Calculated properties

compound; symmetry; case; theory; remark; result; measured
InSe(010) slab; No. 58; 11.1 Å film; HSEsol; -; work function 4.33 eV; InSe (R3m): work function = 4.5 eV ((001) face, XPS secondary-electron cutoff)
In2Ga2Te3Se; Fmm2; -; DFT (PBEsol); -; formation energy per atom -0.31 eV/atom; -
PtSeTe; No. 156; V_Se⁰, 27-atom cell, from the pure elements; PET-MAD-S 1.6 (machine-learned potential); doubtful: it includes the strain energy of another functional's geometry; ΔEf 1.67 eV; -
NiAgAl₂; No. 166; -; MACE-MPA-0 (machine-learned potential); without LO-TO splitting; highest-frequency Γ mode without LO–TO splitting 270 cm⁻¹; -
rutile VO₂(001) slab; -; 4.3 Å film; DFT (PBE); -; "average distance from each atom to its closest neighbor 1.812 Å; film thickness (nucleus to nucleus) 2.759 Å; minimum atomic pair distance r_min 1.800 Å"; -
W₃MoN₄; No. 187; O_N (next to 6 W), 1 in 12; DFT (PBE); -; density of electronic states g(E) within roughly 0.4 eV on either side of the Fermi level 0.497 states/eV per atom; -
HfZr₂N₃(100) slab; No. 12; 6.9 Å film; DFT (PBE); -; work function 2.29 eV; -
LaPt2Si2; I4/mmm; neutral La interstitial, 25-atom cell, from the pure elements; DFT (PBEsol); -; ΔEf 4.44 eV; -
BSbO4; I41/amd; (110) surface, 8.9 Å film; r²SCAN+D3(BJ)-ATM; -; calculated smallest valence-to-conduction band gap at the same k-point 2.204 eV; -
BaScAlB2O7; R3; -; MACE-MPA-0+D3(BJ) (machine-learned potential); -; frequency of the highest optical mode at Γ in the computed cell 1232 cm⁻¹; -
CdAl(101̄0) slab; No. 166; 4.3 Å film; DFT (PBE); doubtful: it includes the strain energy of another functional's geometry; surface formation energy 0.54 J/m²; -
CdO; P42/mnm; neutral O vacancy, 32-atom cell; HSE06 hybrid DFT; -; "calculated widest gap in the density of states around EF 1.792 eV; calculated gap between the highest occupied and lowest unoccupied levels 1.792 eV"; undoped CdO (rock-salt, Fm-3m): band gap = 0.8 eV (298 K, indirect)
BN; No. 187; C_N (site 1 of 2), 12.5% C; r2SCAN meta-GGA; -; "calculated widest gap in the density of states around EF 2.916 eV; calculated gap between the highest occupied and lowest unoccupied levels 0.771 eV"; undoped BN (P-6m2): optical gap = 6.04 eV (deep-UV cryogenic micro-photoluminescence of the exciton)
MgZn₂Te₃(112̄0) slab; No. 156; 4.4 Å film; r²SCAN+rVV10; -; electron affinity 2.81 eV; -
In₂GaSb₃; No. 8; As_Sb (next to 2 Ga and 2 In), 1 in 15; r2SCAN meta-GGA; -; calculated gap between the highest occupied and lowest unoccupied levels 0.000 eV; -
Ag₂Cu₃NiSn₂; No. 38; Bi_Sn (site 1 of 2), 12.5% Bi; DFT (PBEsol); -; "lattice parameter along the a axis 4.368 Å; unit cell dimension b 5.596 Å; c-axis lattice parameter 10.05 Å; average bond length at the dopant site (12 nearest neighbors) 2.891 Å; volume change per atom 1.563 %"; -
α-ThSi2-type LaSi₂; No. 141; V_Si⁰, 30-atom cell, La-rich; r²SCAN+SOC; doubtful: it includes the strain energy of another functional's geometry; ΔEf -0.76 eV; -
NiCuAl₃(112̄0) slab; No. 156; 6.2 Å film; DFT (PBE); -; "average distance from each atom to its closest neighbor 2.436 Å; film thickness (nucleus to nucleus) 4.242 Å; minimum atomic pair distance r_min 2.376 Å"; -
TiVC₂; No. 123; -; PET-OMAD-S (machine-learned potential); -; formation energy per atom -0.74 eV/atom; -
Zn₅S₃Se₂(112̄0) slab; No. 160; 7.7 Å film; DFT (PBEsol); -; calculated bandgap energy 2.33 eV; -
In₂SeS; No. 6; -; HSE06 hybrid DFT; -; calculated bandgap energy 1.49 eV; -
Pb₂SnCd₂S₅; No. 160; -; HSE03; -; calculated smallest valence-to-conduction band gap at the same k-point 0.974 eV; -
KNaBi₈O₁₂I₂; No. 71; -; DFT (PBEsol); -; frequency of the highest optical mode at Γ in the computed cell 660.7 cm⁻¹; -
MgZnO₂; No. 156; V_Mg⁰ (site 1 of 3), 36-atom cell, from the pure elements; PET-OMat-S (machine-learned potential); -; ΔEf 8.03 eV; -
LaNdB₈C₄; No. 139; -; SevenNet-0 (machine-learned potential); "not the ground state; doubtful: it relaxed to a cell whose proportions differ from the given one's by over 8%"; "G_VRH 46.20 GPa; Young's modulus (Voigt–Reuss–Hill average) 128.8 GPa; frequency of the highest optical mode at Γ in the computed cell 1233 cm⁻¹; alloy formation enthalpy from the P4/mmm parent compounds LaB₄C₂ and NdB₄C₂ -1.609 meV/atom"; -
rhombohedral BiAlO₃; No. 161; Pb_Al, 1 in 8; DFT (PBEsol); -; "total magnetic moment per cell 0.997 Bohr magnetons; maximum spin magnetic moment on a single atom 0.227 Bohr magnetons"; -
In2GaAsP2; Cc; (010) surface, 18.5 Å film; HSEsol; -; calculated smallest valence-to-conduction band gap at the same k-point 1.619 eV; -
K₂TaNbO₆; No. 225; Ca_K, 1 in 8; r2SCAN meta-GGA; doubtful: the cell's symmetry or starting geometry may have kept it from a lower structure; substitution energy -2.01 eV; -
GaCo; -; film, in (110) orientation,, about 12 Å thick; DFT-LDA; -; density of electronic states g(E) within roughly 0.2 eV on either side of the Fermi level 0.600 states/eV per atom; -
InGaO2; P3m1; sheet, 1 layer; DFT-LDA; doubtful; work function 4.76 eV; -
Sn3SiGe5C9; P31m; -; DFT (PBEsol); -; formation energy per atom 0.51 eV/atom; -
GeSb₂Te₄; No. 160; 2D slab, 1 layer; DFT (PBEsol); doubtful; electron affinity 4.87 eV; -